{"formula": "ordered W0.5Mo0.5SSe", "sg": "Pmm2", "xc": "r²SCAN", "calculated largest gap near EF [eV]": 0.752, "calculated gap between the highest occupied and lowest unoccupied levels [eV]": 0.752, "measured": "W0.5Mo0.5SSe (alloy, P63/mmc): optical gap 1.74 eV (nanostructure, UV-Vis absorbance)"}
{"formula": "ordered AlP0.4As0.2Sb0.4", "sg": "Cm", "xc": "HSE", "calculated largest gap near EF [eV]": 0.953, "calculated gap between the highest occupied and lowest unoccupied levels [eV]": 0.953}
{"formula": "Mn2CoO6", "case": "Fe substituting for Mn in a sheet, 1 in 8", "xc": "HSE", "remark": "doubtful: the cell may not be fully relaxed", "calculated largest gap near EF [eV]": 2.151, "calculated gap between the highest occupied and lowest unoccupied levels [eV]": 2.151}
{"formula": "Cu3LiTe4Ti", "sg": "P-43m", "case": "neutral Li antisite on the Ti site, 36-atom cell", "xc": "HSE", "calculated largest gap near EF [eV]": 1.518, "calculated gap between the highest occupied and lowest unoccupied levels [eV]": 0.000, "measured": "undoped Cu3LiTe4Ti (P-43m): band gap 1.34 eV (powder, diffuse reflectance)"}